{"compound": "hexagonal Na₃Bi", "space_group": "P6₃/mmc", "system": "(0001) face, 8.4 Å film", "method": "r2SCAN", "theoretical band-gap energy [eV]": 0.00, "experiment": "Na3Bi (6-layer polytype, P63/mmc): band gap = 0.07 eV (film, 4 layers, 4.5 K, scanning tunnelling spectroscopy)"}
{"compound": "Cu3Al", "space_group": "P21/m", "method": "PBEsol", "theoretical band-gap energy [eV]": 0.00}
{"compound": "Ti₃Ag", "space_group": "Pm3̄m", "system": "(111) face, 7.0 Å film", "method": "PBEsol", "theoretical band-gap energy [eV]": 0.00}
{"compound": "Au", "system": "thin film exposing the (111) face, about 13 Å thick, with Al for the outermost Au", "method": "PBEsol", "theoretical band-gap energy [eV]": 0.00}
{"compound": "PbGe₄C₅", "space_group": "R3m", "method": "r2SCAN+rVV10", "theoretical band-gap energy [eV]": 0.93}
{"compound": "LiZn", "system": "(111) film, about 11 Å thick, with Cd for the outermost Li", "method": "PBEsol+D3(BJ)", "theoretical band-gap energy [eV]": 0.00}
{"compound": "Al₄GeO₈", "space_group": "C2/m", "system": "(001) face, 22.9 Å film", "method": "PBEsol", "theoretical band-gap energy [eV]": 1.78}
{"compound": "TiNbRuAl₂", "space_group": "I4mm", "system": "(110) face, 6.5 Å film", "method": "r2SCAN", "theoretical band-gap energy [eV]": 0.00}